Calculated properties

1. Cr2ScRb4F12 (space group Cm, no. 8): r2SCAN+U theoretical density 4.04 g/cm^3, decomposition energy ΔEd (compound minus competing phases) 20 meV atom⁻¹
2. perovskite SrGeO3: r2SCAN+rVV10 theoretical band-gap energy 1.1 eV; vs observed: band gap 2.8 eV (cubic perovskite)
3. TcZnMgO4 (space group Imm2, no. 44): r2SCAN theoretical density 5.53 g/cm^3, cohesive energy 5.03 eV/atom
4. WPbO4 (space group P3121, no. 152): PBE enthalpy of formation -1.9 eV/atom; vs observed: WPbO4 (I41/a): formation enthalpy -1121 kJ/mol (298 K, Kubaschewski's thermochemical tables)
5. YbAgO2 (space group R-3m, no. 166): r2SCAN (remark: the magnetic order is undecided) net magnetization 0.0 μ_B/atom
6. BeGeN2 (space group Pna21, no. 33): r2SCAN fully quasi-harmonic mean linear thermal expansivity at room temperature computed with r2SCAN 4.2 ×10⁻⁶ K⁻¹, r²SCAN fraction of the positive part of CTE(300 K) compensated by modes with γi < 0 0.0 %
7. K3Ca2MnBi3 (space group P4/nmm): r2SCAN volume 38 Å^3/atom
8. KAs4O6F (space group P6mm): r2SCAN+rVV10 volume 18 Å^3/atom